Computed values

1. yttrium indium oxide (YInO3) [P6_3cm, no. 185]: r2SCANh computed least direct gap 3.71 eV, computed band gap with spin-orbit coupling 3.44 eV, density 6.01 g/cm³, energy above competing phases 2 meV/atom; vs experiment: band gap 3.8 eV (powder, diffuse reflectance edge)
2. orthorhombic CaHfO3 [Pnma]: r2SCANh, of the electrons alone, at long wavelengths birefringence 0.014, refractive index 1.978
3. tetragonal yttrium pyrogermanate(001) slab: r2SCAN ionization energy 6.0 eV
4. V3Co [Pm-3n, no. 223]: r2SCAN+rVV10, with independent particles film's extinction coefficient k at 365 nm 3.22, film's refractive index n at 365 nm 2.55
5. MgTeO4 [P2/c, no. 13]: r2SCAN shear modulus 85 GPa, Young's modulus 213 GPa
6. Nd2Er3Te6 [C2/m]: r2SCAN+rVV10 volume 32 Å³ per atom
7. Ge5Te6 [R-3m]: Boltzmann equation in r2SCAN+rVV10 mean width of the phonons, as a share of their frequency, at 300 K by the Boltzmann equation in r2SCAN 2.44 %
8. Ca2Ti3O8 [C2/m, no. 12]: r2SCAN+U lattice thermal conductivity along a at 300 K by the Boltzmann equation in r2SCAN+U 4.07 W/(m K), lattice thermal conductivity along b at 300 K by the Boltzmann equation in r2SCAN+U 4.46 W/(m K), lattice thermal conductivity along c at 300 K by the Boltzmann equation in r2SCAN+U 5.32 W/(m K), lattice thermal conductivity in its best direction at 300 K by the Boltzmann equation in r2SCAN+U 5.33 W/(m K), free path beyond which half of the heat is carried at 300 K by the Boltzmann equation in r2SCAN+U 29.2 nm, mean lattice thermal conductivity with one isotope of each element at 300 K by the Boltzmann equation in r2SCAN+U 4.58 W/(m K)